Computed values

rev-vdW-DF2 run on TiHf2S4Se2 (space group Cm, monoclinic) finished: cell volume per atom = 22 Å^3/atom
SevenNet-l3i5 (machine-learned potential) run on vanadium platinum silicide V2PtSi2 (space group P4/mbm, tetragonal) finished: cell volume per atom = 14 Å^3/atom
MACE-MPA-0 (machine-learned potential) run on Ti3NiAl6 intermetallic (space group Amm2, orthorhombic) finished: cell volume per atom = 15 Å^3/atom
DFT-LDA run on ZnBaSeS (space group P2/m, monoclinic) finished: cell volume per atom = 31 Å^3/atom
SevenNet-l3i5 (machine-learned potential) run on SbP5 (space group P21/m, monoclinic) finished: cell volume per atom = 22 Å^3/atom
DFT (PBEsol) run on Zn2Cd3SeTe4 (space group Imm2, orthorhombic) finished: cell volume per atom = 30 Å^3/atom
PET-OMat-S (machine-learned potential) run on Ti3Pt5Ag4 intermetallic (space group Cm, monoclinic) finished: cell volume per atom = 17 Å^3/atom
MACE-MPA-0 (machine-learned potential) run on hafnium zirconium titanium oxide Hf2ZrTiO8 (space group Imm2, orthorhombic) finished: cell volume per atom = 12 Å^3/atom
SevenNet-0 (machine-learned potential) run on KO3Br (space group R3m) finished: cell volume per atom = 19 Å^3/atom; vs experiment: volume = 16.95 Å³/atom (diffraction)
HSE06 hybrid DFT run on SnCd2Se2S2 (space group P1, triclinic) finished: cell volume per atom = 28 Å^3/atom
DFT (PBEsol) run on MoW2Ge2Si4 (space group I4mm, tetragonal) finished: cell volume per atom = 14 Å^3/atom
SevenNet-0 (machine-learned potential) run on Co2Ag intermetallic (space group P-3m1, trigonal) finished: cell volume per atom = 13 Å^3/atom